## BaAl₂H₂ (P-3m1, No. 164), in the BaGa₂H₂ lattice
LDA (VWN) results
density of states within about 0.2 eV of the Fermi energy: 0.081 states/eV per atom

## MgAlIn₂ (I-4m2, No. 119), (001) biaxial strain, ε = -3%
TM results
mean atomic volume: 21.0 Å³/atom

## InGa₂AlSb₂As₂ (Cm, No. 8), -1% uniaxial strain parallel to [001]
DFT (PBEsol) results
remark: without LO-TO splitting
highest-frequency Γ mode without LO–TO splitting: 338 cm^-1

## Fe₆ZnGe (P4/mmm, No. 123), (001) biaxial strain, ε = -0.8%
r2SCAN meta-GGA results
lowest zone-centre optic mode frequency (negative when imaginary): 151.6 cm^-1

## Cd₂Mg₃ZnS₂Se₄ (P1, No. 1)
PET-MAD-S 1.6+D3(BJ) (machine-learned potential) results
heat of formation: -1.18 eV/atom

## Mg3N2 (P63/mmc), +3% biaxial strain in the (0001) plane
DFT (PBEsol) results
mean atomic volume: 13.1 Å³/atom

## MgZn3S4 (Amm2)
DFT (PBEsol) results
mean atomic volume: 21.0 Å³/atom

## wurtzite BeO
DFT (PBEsol) results
lowest zone-centre optic mode frequency (negative when imaginary): 324.0 cm^-1
average lattice thermal conductivity at 300 K: 357.5 W/m·K
lattice contribution to the thermal conductivity normal to the c axis at 300 K: 358.3 W/m·K
lattice thermal conductivity κ_L along c at 300 K: 355.9 W/m·K
average κ_L at 300 K (isotopically pure): 364.9 W/m·K
experiment: thermal conductivity 2.5 W/(cm K) (approximate), thermal conductivity 370 W/(m K) (bromellite, in the basal plane), thermal conductivity 2.72 W/(cm K) (alpha, 300 K)

## BaTiTa2O8 (C2/m)
r2SCAN meta-GGA results
mean atomic volume: 16.7 Å³/atom

## Na₂CdZn₃AlGaTe₈ (P1, No. 1)
r2SCAN meta-GGA results
lowest zone-centre optic mode frequency (negative when imaginary): 32.06 cm^-1

## SnHgZn₃S₃Te₂ (Cm, No. 8)
DFT (PBEsol) results
lowest zone-centre optic mode frequency (negative when imaginary): 18.48 cm^-1

## TiSiO₄ (Cmmm, No. 65)
r²SCAN+D3(BJ) results
theoretical band-gap energy: 1.50 eV

## LaCuO₂ (P6₃/mmc, No. 194)
HSE06 hybrid DFT results
mean atomic volume: 18.1 Å³/atom
experiment: LaCuO2 (R-3m): volume 18.10 Å³/atom (diffraction)

## TaWS₃Te (P3m1, No. 156), +2% uniaxial strain parallel to [1-100]
HSE06+D3(BJ) results
density of states within about 0.2 eV of the Fermi energy: 0.339 states/eV per atom
strain energy: 5.066 meV per atom
uniaxial stress (tension positive): 4.251 GPa

## ordered Ge₀.₅Si₂.₅N₄ (F-43m, No. 216), at 2 GPa
r2SCAN meta-GGA results
theoretical band-gap energy: 4.14 eV

## GaAl3As4 (P3m1)
PET-OMAD-S (machine-learned potential) results
remark: without LO-TO splitting
highest-frequency Γ mode without LO–TO splitting: 368 cm^-1

## WCo (Pmma, No. 51)
MACE-MPA-0 (machine-learned potential) results
maximum zone-centre vibrational frequency of the computational cell: 214.1 cm^-1

## MgGeZn₂S₄ (Pmm2, No. 25)
MACE-MPA-0 (machine-learned potential) results
bulk modulus B_0: 35 GPa

## CaPtNiGa₂ (I-4m2, No. 119)
r2SCAN meta-GGA results
ρ_0λ along c: 13.56 10⁻¹⁶ Ω m²

## spinel ZnIn2O4 (Fd-3m)
r2SCAN meta-GGA results
mass density: 6.708 g cm⁻³
mean NN distance: 2.069 Å
unit-cell parameter a: 8.925 Å
mean interatomic distance between indium and its 6 nearest neighbouring atoms: 2.179 Å

## Ti₂BTe (R-3m, No. 166)
DFT-LDA results
density of states within about 0.2 eV of the Fermi energy: 0.650 states/eV per atom
average electron speed at the Fermi level: 3.352 10⁵ m/s

## Hf₃Pt₂SSe₉ (P3m1, No. 156), +0.5% uniaxial strain parallel to [1-100]
rVV10 results
strain energy: 0.205 meV per atom
uniaxial stress (tension positive): 0.544 GPa

## Hf₂TaIn (P4/mmm, No. 123)
DFT (PBEsol) results
bulk resistivity at room temperature: 42.1 μΩ-cm

## SnZn3SSe3 (Pmm2)
GLLB-SC results
CBM effective mass: 0.30 m_0